At the DFT-r2SCAN level, H₄P₄O₁₂ [I4̄] shows an energy of formation of -1.9 eV/atom. In experiments on HPO3 (phase not stated), the formation enthalpy is -955 kJ/mol (298 K). According to r2SCAN+rVV10, Ba₂BiInSe₅ [Cmc2₁] has an energy of formation of -1.5 eV/atom. According to DFT-r2SCAN, SrIn2As2 [P63/mmc] has an energy of formation of -0.8 eV/atom. At the r2SCAN+U level, Pb3V2O8 [R-3m] shows a volume of 15 Å³/atom. In the lab, it shows a volume of 16.27 Å³/atom (diffraction).